DFT results

According to GGA-PBE, ordered Sn0.25Ge0.75 in P3m1 has an average volume per atom of 27.1 A^3/atom.

According to r2SCAN meta-GGA, Cd4S3Se in Pmm2 (+1.6% biaxial strain in the (001) plane) has an average volume per atom of 26.4 A^3/atom.

According to r2SCAN meta-GGA, GaAs (+2% strain applied along the [111] axis) has an average volume per atom of 23.2 A^3/atom. Experimentally, unstrained GaAs (F-43m) has a volume of 22.59 Å³/atom (diffraction).

At the r2SCAN meta-GGA level, ordered MgSn0.5Ge0.5O3 in R3 shows an average volume per atom of 10.4 A^3/atom.